Stillinger-Weber (force field) predicts that trigonal Cd4Hg2SeTe5 in No. 156 has a lowest zone-centre optic mode frequency (negative when imaginary) of 22.96 cm-1.
PET-OMat-S (machine-learned potential) predicts that a 2D sheet of sodium hexachloroniobate (+3% biaxial strain in its plane) has a lowest zone-centre optic mode frequency (negative when imaginary) of 10.04 cm-1.
PBEsol predicts that WZ aluminum arsenide (on the lattice of GaAs) has a lowest zone-centre optic mode frequency (negative when imaginary) of 66.03 cm-1.
PBEsol gives tetragonal cesium sodium magnesium selenide CsNaMgSe2 in No. 115 a lowest zone-centre optic mode frequency (negative when imaginary) of -48.75 cm-1, a mean high-frequency relative permittivity of 4.783 and an isotropically averaged refractive index n(λ → ∞) of 2.187.
MACE-MPA-0 (machine-learned potential) gives Co2IrAg in Pmm2 a lowest zone-centre optic mode frequency (negative when imaginary) of 83.50 cm-1.
MACE-MPA-0 (machine-learned potential) predicts that monoclinic platinum palladium cobalt silicide PtPd2CoSi4 in No. 6 has a lowest zone-centre optic mode frequency (negative when imaginary) of 68.59 cm-1.
MACE-MPA-0 (machine-learned potential) predicts that orthorhombic tantalum sulfide Ta2S5 in No. 65 has a lowest zone-centre optic mode frequency (negative when imaginary) of -116.5 cm-1.
PBEsol predicts that rock-salt BaTe in Fm-3m (-4.5% uniaxial strain along [111], other dimensions held) has a lowest zone-centre optic mode frequency (negative when imaginary) of 101.3 cm-1, a mean high-frequency relative permittivity of 6.636 and an isotropically averaged refractive index n(λ → ∞) of 2.576. Experimentally, unstrained BaTe (cubic, Fm-3m) has a refractive index of 2.44 (at 589 nm, 298 K). Experimentally, unstrained BaTe (rock-salt, Fm-3m) has an electronic permittivity of 5.3.
PBEsol gives cubic palladium silicide in No. 225 (+1.5% biaxial strain in the (001) plane) a lowest zone-centre optic mode frequency (negative when imaginary) of 179.8 cm-1.
PBE predicts that wurtzite silicon carbide (-3% uniaxial strain along [1-100]) has a lowest zone-centre optic mode frequency (negative when imaginary) of 253.7 cm-1 and a mean high-frequency relative permittivity of 7.056. As measured, unstrained SiC (P63mc) has an electronic permittivity of 6.51 (in the basal plane, long-wavelength limit of Cauchy fit to measured indices).
GFN1-xTB (tight binding) predicts that zinc-blende boron phosphide (-2% uniaxial strain along [110]) has a lowest zone-centre optic mode frequency (negative when imaginary) of 785.2 cm-1.
PBEsol gives trigonal SiGe in No. 156 (at 1 GPa) a lowest zone-centre optic mode frequency (negative when imaginary) of 53.02 cm-1.
PET-OMat-S (machine-learned potential) gives monoclinic In4Ga2P3As3 in No. 8 a lowest zone-centre optic mode frequency (negative when imaginary) of 44.19 cm-1.
MACE-MPA-0 (machine-learned potential) gives orthorhombic Mn3PdNi4 intermetallic in No. 65 a lowest zone-centre optic mode frequency (negative when imaginary) of 118.6 cm-1.
PET-OMat-S+D3(BJ) (machine-learned potential) gives rhombohedral MoSTe in No. 160 (+3.6% biaxial strain in the (0001) plane) a lowest zone-centre optic mode frequency (negative when imaginary) of 165.4 cm-1.
PBEsol gives trigonal indium gallium antimonide InGaSb2 in No. 156 a lowest zone-centre optic mode frequency (negative when imaginary) of 30.63 cm-1.
LDA predicts that tetragonal lithium peroxide in No. 131 (on the lattice of AgO) has a lowest zone-centre optic mode frequency (negative when imaginary) of -127.8 cm-1.
GFN1-xTB (tight binding) gives rhombohedral GeSi3 in No. 160 (at 1 GPa) a lowest zone-centre optic mode frequency (negative when imaginary) of 77.11 cm-1.
MACE-MPA-0 (machine-learned potential) gives rhombohedral titanium tungsten carbide TiWC2 in No. 166 (on the lattice of ZrWC2) a lowest zone-centre optic mode frequency (negative when imaginary) of -95.08 cm-1.
PBEsol+D3 predicts that NaCl-type cesium fluoride (+3% biaxial strain in the (001) plane) has a lowest zone-centre optic mode frequency (negative when imaginary) of 103.6 cm-1.
PET-OMat-S (machine-learned potential) predicts that AuCuSn2 in P-3m1 has a lowest zone-centre optic mode frequency (negative when imaginary) of 75.48 cm-1.
MACE-MPA-0 (machine-learned potential) gives monoclinic zinc aluminum tin oxide Zn3Al2SnO8 in No. 8 a lowest zone-centre optic mode frequency (negative when imaginary) of 90.79 cm-1.
PET-OMat-S (machine-learned potential) gives FeCo2Ni in P4/mmm a lowest zone-centre optic mode frequency (negative when imaginary) of 184.1 cm-1.
PBE gives tetragonal YPbPS in No. 123 a lowest zone-centre optic mode frequency (negative when imaginary) of 60.44 cm-1.
PET-OMat-S (machine-learned potential) gives Ti3Nb3SnSb in R3 a lowest zone-centre optic mode frequency (negative when imaginary) of 86.08 cm-1.
PBE gives tetragonal niobium mononitride in No. 109 (-0.75% biaxial strain in the (001) plane) a lowest zone-centre optic mode frequency (negative when imaginary) of 217.6 cm-1.
SevenNet-l3i5 (machine-learned potential) gives rutile stannic oxide (-1.5% uniaxial strain along [100]) a lowest zone-centre optic mode frequency (negative when imaginary) of 110.3 cm-1.
MACE-MPA-0 (machine-learned potential) predicts that monoclinic iridium palladium nickel germanide IrPd2NiGe4 in No. 6 has a lowest zone-centre optic mode frequency (negative when imaginary) of 75.00 cm-1.
PET-OMAD-S (machine-learned potential) gives cubic LiZrPt2 intermetallic in No. 225 a lowest zone-centre optic mode frequency (negative when imaginary) of 93.91 cm-1.
PBE predicts that CsCl-type cobalt monosilicide (+3.6% biaxial strain in the (111) plane, other dimensions held) has a lowest zone-centre optic mode frequency (negative when imaginary) of 185.0 cm-1.
PBEsol gives a sheet of RuNiCl6 (-0.5% biaxial strain in its plane) a lowest zone-centre optic mode frequency (negative when imaginary) of 117.2 cm-1.
PET-MAD-S 1.6 (machine-learned potential) gives RbLiGe2 in Imm2 a lowest zone-centre optic mode frequency (negative when imaginary) of 46.96 cm-1.